First-principles data

compound, symmetry, theory, remark, result, experimental value
LaGaN2, "I-42d, No. 122", HSE, -, formation energy from the elements -0.82 eV/atom, -
BiSnTe, P-3m1, r²SCAN with spin-orbit coupling, -, r2SCAN+SOC band gap 0.00 eV; topological gap Δ_topo at the r2SCAN level 0.00 eV, -
Ca6NiO8, "Fm-3m, No. 225", r²SCAN, -, mean atomic volume 13.7 A^3/atom, -
RbHgScSe3, "C2/m, No. 12", HSE, -, theoretical minimum direct band gap 2.36 eV, -
Th2AsS, "P4/mmm, No. 123", r²SCAN, -, ρ(300 K) 17.5 μΩ-cm, -
BaZnAsH, "P4/nmm, No. 129", r²SCAN, -, net magnetic moment μ 0.00 Bohr magnetons per atom, -
Li4H3, "P-3m1, No. 164", r²SCAN+rVV10, -, mean atomic volume 9.7 A^3/atom, -
LiCa2Pd2, "Immm, No. 71", r²SCAN, -, "ρph(300 K) along the best-conducting direction (r2SCAN) 4.58 μΩ-cm; resistivity ratio of the least conductive to the most conductive direction at the r2SCAN level 2.08; phonon-limited resistivity at 77 K from the Ziman formula (r2SCAN) 1.19 μΩ-cm; temperature coefficient of the phonon-limited resistivity at 300 K in r2SCAN 0.361 % per K; electron transport lifetime τtr at 300 K (Drude model, r2SCAN) 28.7 fs; Drude plasma frequency calculated with r2SCAN 5.04 eV", -
Li3InTe2I2, "R-3m, No. 166", r²SCAN+rVV10, -, crystallographic density Dx 5.01 g/cc; atomization energy per atom 2.94 eV/atom, -
MnFeCoGe, F-43m, r²SCAN, -, net magnetic moment μ 1.01 Bohr magnetons per atom, "saturation moment per atom 1.02 μB (polycrystal, 5 K, saturation magnetisation)"
CaCd2, "Imma, No. 74", GGA-PBEsol, -, ratio of the largest to the smallest principal resistivity 1.59; ρph(300 K) along the most conductive axis 15.93 μΩ-cm; resistivity of a square wire of width 8 nm at 300 K 24.7 μΩ-cm; τ_Drude(300 K) 9.3 fs; Drude plasma frequency ωp from PBEsol 5.02 eV; phonon-limited electrical resistivity at 77 K from the Ziman formula 4.46 μΩ-cm, -
zirconium(I) bromide, "R-3m, No. 166", rev-vdW-DF2, -, mean atomic volume 24.9 A^3/atom, volume 24.86 Å³/atom (diffraction)
RbLiCoH5, "Pmmm, No. 47", r²SCAN, -, net magnetic moment μ 0.00 Bohr magnetons per atom, -
ordered InSe0.5S0.5, "R3m, No. 160", "r²SCAN+rVV10, averaged at 300 K", -, mean hole effective mass mh* 0.36 m₀, -
Li2SrAl, Fm-3m, PBEsol with the coupling to phonons, -, Sommerfeld coefficient 15.68 mJ/(mol K²), -
Nb3CuB4, "Pmmm, No. 47", r²SCAN, -, mean atomic volume 10.6 A^3/atom, -
CsCu4SeS2, P4/mmm, r²SCAN, -, crystallographic density Dx 5.63 g/cc; E_hull (compound itself excluded from the hull) 10 meV/atom; atomization energy per atom 3.60 eV/atom; DOS(EF) 0.40 per eV per atom, -
SrCuPF, P4/nmm, GGA-PBEsol, -, crystallographic density Dx 5.01 g/cc; DOS(EF) 0.33 per eV per atom, -
barium carbodiimide, "R-3m, No. 166", GGA-PBEsol, -, mean atomic volume 19.9 A^3/atom, -
Sc2AlN, P63/mmc, GGA-PBEsol, -, ρph(300 K) along the most conductive axis 20.00 μΩ-cm; ratio of the largest to the smallest principal resistivity 4.32; phonon-limited electrical resistivity at 77 K from the Ziman formula 3.70 μΩ-cm; temperature coefficient of the phonon-limited resistivity at 300 K 0.38 % per K; τ_Drude(300 K) 9.9 fs; Drude plasma frequency ωp from PBEsol 4.28 eV, -
thallium gallium ditelluride, "I4/mcm, No. 140", r²SCAN+rVV10, without LO-TO splitting, ω_max(Γ) 227 1/cm, -
Cs3GaTe3, "P6_3/m, No. 176", r²SCAN, -, maximum zone-center phonon frequency without the nonanalytic correction 240 1/cm; position of the strongest IR band 240 1/cm; strength of the most intense infrared absorption line normalised to the summed strength of all lines 57 %; IR intensity of the strongest mode 274 km/mol per formula unit; summed intensity of all IR-active modes per unit volume 1.21 km/mol per Å³, -
SrNiSn2, "Cmcm, No. 63", GGA-PBEsol, -, ρph(300 K) along the most conductive axis 19.88 μΩ-cm; ratio of the largest to the smallest principal resistivity 1.62; phonon-limited electrical resistivity at 77 K from the Ziman formula 5.43 μΩ-cm; temperature coefficient of the phonon-limited resistivity at 300 K 0.35 % per K; τ_Drude(300 K) 9.6 fs; Drude plasma frequency ωp from PBEsol 4.43 eV, -
m-lanthanum orthoniobate, -, r²SCAN, -, clamped-ion permittivity ε∞ computed with the r2SCAN functional 4.48, -
PtBr2F2, "Cmmm, No. 65", r²SCAN+rVV10, -, net magnetic moment μ 0.00 Bohr magnetons per atom, -
Ti7Fe16AlSi8, "Fm-3m, No. 225", r²SCAN, -, formation energy from the elements -0.48 eV/atom, -
RbPt2Se3, R-3m, HSE, -, theoretical bandgap 1.68 eV, -
Hf2SnN MAX phase, "P6_3/mmc, No. 194", GGA-PBEsol, -, ρph(300 K) along the most conductive axis 11.76 μΩ-cm; ratio of the largest to the smallest principal resistivity 3.12; phonon-limited electrical resistivity at 77 K from the Ziman formula 2.29 μΩ-cm; temperature coefficient of the phonon-limited resistivity at 300 K 0.39 % per K; τ_Drude(300 K) 10.4 fs; Drude plasma frequency ωp from PBEsol 5.57 eV, -
HoCuSb2, P4/nmm, r²SCAN+rVV10, -, "maximum plasma frequency over all directions 6.11 eV; ħω_p,max − ħω_p,min 3.40 eV", -
calcite-type indium(III) borate, -, r²SCAN, -, mean atomic volume 10.5 A^3/atom, "volume 10.36 Å³/atom (296 K, diffraction)"
NaTlO, Pnma, r²SCAN, -, orientation-averaged dn/dp 26.98 10⁻³ per GPa; max. stress optical coefficient (SOC) 19.26 per TPa; maximum acousto-optic figure of merit M2 for longitudinal waves 64.34 10⁻¹⁵ s³/kg; maximum Brillouin figure of merit n⁷p²/(ρv) 1202.1 10⁻⁹ m² s/kg, -
Cs2Sn2O3, P21, r²SCAN+rVV10, -, mean atomic volume 25.1 A^3/atom, Cs2Sn2O3 (Pnma): volume 26.63 Å³/atom (diffraction)